Lattice constant a: calculated and measured

Ti2InC MAX phase
- calculated, DFT (LDA): 3.081 Å
- calculated, DFT (r2SCAN): 3.131 Å
- calculated, DFT (PBE): 3.145 Å
- expt.: 3.13 Å (MAX phase)
- expt.: 3.133 Å (211 MAX phase, hexagonal, powder, 300 K, synchrotron XRD)
- expt.: 3.134 Å (polycrystal, X-ray diffraction)

C15 ZrV2 (Fd-3m)
- calculated, DFT (r2SCAN): 7.336 Å
- calculated, DFT (LDA): 7.179 Å
- calculated, DFT (PBEsol): 7.257 Å
- expt.: 7.45 Å (C15)
- expt.: 7.439 Å (C15)
- expt.: 7.445 Å (Cu2Mg type)

Ag3AsO4 (P-43n)
- calculated, DFT (r2SCAN): 6.144 Å
- calculated, DFT (PBEsol): 6.091 Å
- calculated, DFT (PBE): 6.231 Å
- expt.: 6.12 Å (cubic (H2_1))
- expt.: 6.132 Å (H2_1, 90 K, diffraction)

Cs3NiCl5 (I4/mcm)
- calculated, DFT (PBEsol): 9.027 Å
- expt.: 9.224 Å (293 K, X-ray diffraction)

Mn5Si3-type Zr5Si3 (P63/mcm)
- calculated, DFT (PBEsol): 7.933 Å
- calculated, DFT (PBE): 8 Å
- calculated, DFT (r2SCAN): 7.994 Å
- expt.: 7.87 Å (Mn5Si3 type)
- expt.: 7.903 Å
- expt.: 7.885 Å (Mn5Si3 type)

RhS2 (Pa-3)
- calculated, DFT (PBEsol): 5.664 Å
- expt.: 5.585 Å (pyrite type)
- expt.: 5.574 Å (pyrite)
- expt.: 5.57 Å (C2 (pyrite type))
- expt.: 5.607 Å (pyrite)

scheelite-type NdNbO4
- calculated, DFT (PBEsol): 5.282 Å
- expt.: 5.34 Å (diffraction)

K3Ir2O6 (R-3)
- calculated, DFT (r2SCAN): 10.81 Å
- expt.: 10.82 Å (290 K, diffraction)
- expt.: 10.791 Å (100 K, diffraction)

tetragonal KO2 (I4/mmm)
- calculated, DFT (r2SCAN): 3.861 Å
- calculated, DFT (PBEsol): 3.856 Å
- calculated, DFT (LDA): 3.733 Å
- expt.: 4.033 Å (X-ray diffraction)

RbScO2 (P63/mmc)
- calculated, DFT (r2SCAN): 3.259 Å
- calculated, DFT (PBE): 3.279 Å
- calculated, hybrid DFT (HSE06): 3.25 Å
- expt.: 3.25 Å (β, X-ray diffraction)
- expt.: 3.251 Å (diffraction)

zinc-blende MnS
- calculated, PBE0: 5.613 Å
- calculated, hybrid DFT (HSE06): 5.616 Å
- calculated, DFT (PBE): 5.476 Å
- expt.: 5.6 Å (β, cF8)
- expt.: 5.59 Å (B3)
- expt.: 5.61 Å (zincblende, red form)

PdCdF6 (R-3)
- calculated, DFT (r2SCAN): 5.087 Å
- calculated, DFT (PBEsol): 5.111 Å
- expt.: 5.08 Å (LiSbF6 type)